otavite (CdCO3) (R-3c), +1.5% biaxial strain in the (10-10) plane
functional: HSE06@PBE
calculated smallest valence-to-conduction band gap at the same k-point: 5.390 eV

Ba2YInSe5 (Cmc21)
functional: PBE0@PBE
calculated band gap: 2.70 eV
measured: band gap = 2.31 eV (powder, diffuse reflectance)

HfSnS4 (P-3m1, #164), at 2 GPa
functional: LDA+SOC
calculated band gap: 0.45 eV

tetragonal PbTiO3 (P4mm), +1% uniaxial strain along [001]
functional: PET-MAD-S 1.6 (machine-learned potential)
atomic volume: 13.1 Å3/atom
measured: unstrained PbTiO3 (P4mm): volume = 12.68 Å³/atom (298 K, diffraction)